Computed values

* CuMg5O6 (space group #12), Au_Cu defect, 1 out of 4: r2SCAN cell parameter a 5.302 Å, b-axis lattice constant 8.835 Å, unit-cell parameter c 5.309 Å, mean dopant-site bond length (CN = 4) 2.178 Å, relative variation of the volume per atom 2.279 %
* AlSeAt (space group C2/m), Br substituting for Se, 1 in 12: r2SCAN+D3(BJ) cell parameter a 14.93 Å, b-axis lattice constant 4.030 Å, unit-cell parameter c 7.181 Å, mean dopant-site bond length (CN = 3) 2.853 Å, relative variation of the volume per atom -0.281 %
* OsBeSi (space group #107), N_Si defect, 1 out of 9: r2SCAN cell parameter a 2.989 Å, unit-cell parameter c 7.605 Å, mean dopant-site bond length (CN = 10) 2.495 Å, relative variation of the volume per atom 0.018 %
* hexagonal diamond Si (space group P63/mmc), Mn substituting for Si, 1 in 72: r2SCAN cell parameter a 3.837 Å, unit-cell parameter c 6.342 Å, mean dopant-site bond length (CN = 4) 2.415 Å, relative variation of the volume per atom 0.231 %
* Zn2Sr2P3 (space group #2), Pb_P defect (4-fold site), 1 out of 12: r2SCAN cell parameter a 4.164 Å, b-axis lattice constant 8.300 Å, unit-cell parameter c 9.792 Å, mean dopant-site bond length (CN = 4) 2.687 Å, relative variation of the volume per atom 3.096 %
* ordered In0.4Al0.6P (space group #5), Cd_In defect, 1 out of 6: r2SCAN cell parameter a 12.57 Å, b-axis lattice constant 5.634 Å, unit-cell parameter c 8.895 Å, mean dopant-site bond length (CN = 4) 2.555 Å, relative variation of the volume per atom -0.066 %
* Hg3Cd3S4Se2 (space group #156): r2SCAN cell parameter a 4.242 Å, unit-cell parameter c 20.76 Å
* MgY6Ru5 (space group C2/m): r2SCAN cell parameter a 8.462 Å, b-axis lattice constant 14.53 Å, unit-cell parameter c 4.877 Å
* ZnCd5S2Te4 (space group #156): r2SCAN cell parameter a 4.420 Å, unit-cell parameter c 21.73 Å
* 1T-NbS2 (space group P-3m1): r2SCAN+D3(BJ) cell parameter a 3.370 Å, unit-cell parameter c 5.879 Å [experiment: NbS2 (P-3m1): a = 3.42, c = 5.938 Å (film, 293 K, synchrotron powder XRD)]
* Pd2Pt3 (space group #139): r2SCAN cell parameter a 2.773 Å, unit-cell parameter c 19.64 Å, mass per unit volume 17.55 g/cm^3, mean NN distance 2.773 Å, shortest interatomic distance 2.773 Å
* VMg2O4 (space group #227), Ni_V defect, 1 out of 4: PBEsol cell parameter a 8.341 Å, mean dopant-site bond length (CN = 4) 1.925 Å, relative variation of the volume per atom 0.476 %
* Ti2TaMoAl8 (space group Pm): r2SCAN cell parameter a 3.899 Å, b-axis lattice constant 7.869 Å, unit-cell parameter c 6.393 Å, mass per unit volume 5.231 g/cm^3, mean NN distance 2.683 Å, mean bond length at the Mo site for 12-fold coordination 2.817 Å
* CuHf5Sb3 (space group #193), Si_Sb defect, 1 out of 12: r2SCAN cell parameter a 8.495 Å, unit-cell parameter c 5.712 Å, mean dopant-site bond length (CN = 9) 2.891 Å, relative variation of the volume per atom -1.052 %
* RbCl3 (space group #2), S_Cl defect (site 2 of 3), 1 out of 18: HSE06 cell parameter a 6.240 Å, b-axis lattice constant 7.118 Å, unit-cell parameter c 8.699 Å, mean dopant-site bond length (CN = 2) 2.258 Å, relative variation of the volume per atom 0.162 %
* Ti3Pd7 (space group C2/m): r2SCAN cell parameter a 14.16 Å, b-axis lattice constant 3.919 Å, unit-cell parameter c 5.512 Å, mass per unit volume 9.888 g/cm^3, mean NN distance 2.690 Å, lattice parameter β (conventional cell) 102.6 deg